Computed values

LDA gives ordered In₀.₇₅Ga₀.₂₅S (I-42m, no. 121) a V/N of 22 Å^3/atom.
PBEsol gives CuO (F-43m, no. 216) a V/N of 11 Å^3/atom. Measurements on CuO (C2/c) find a volume of 10.11 Å³/atom (diffraction).